Simulation summary

r²SCAN gives V2FeB6 [R-3m] a cell volume per atom of 8 Å3/atom.
r²SCAN predicts that RhBe4Ge [F-43m] has a cell volume per atom of 10 Å3/atom.
HSE predicts that K2LiScF6 [P-3m1] has a cell volume per atom of 16 Å3/atom.
r²SCAN predicts that K2TaSbO6 [C2/m] has a cell volume per atom of 16 Å3/atom.
r²SCAN predicts that Pt2HfGa [P63/mmc] has a cell volume per atom of 17 Å3/atom.
r²SCAN+U predicts that LiAsF6 [R-3] has a cell volume per atom of 12 Å3/atom.
GGA-PBEsol predicts that CaReO3 [Pnma] has a cell volume per atom of 11 Å3/atom.
r²SCAN predicts that Mn2HgSb2 [I4/mmm] has a cell volume per atom of 35 Å3/atom.
r²SCAN gives MoN [I41md] a cell volume per atom of 10 Å3/atom. Measurements on MoN (P63mc) find a volume of 10.01 Å³/atom (diffraction).
GGA-PBE gives Sn2O3 [C2/m] a cell volume per atom of 20 Å3/atom.
r²SCAN predicts that Ba2Zn3Si2O9 [R3] has a cell volume per atom of 14 Å3/atom.
r²SCAN gives NaLu2RuO6 [P21/c] a cell volume per atom of 12 Å3/atom.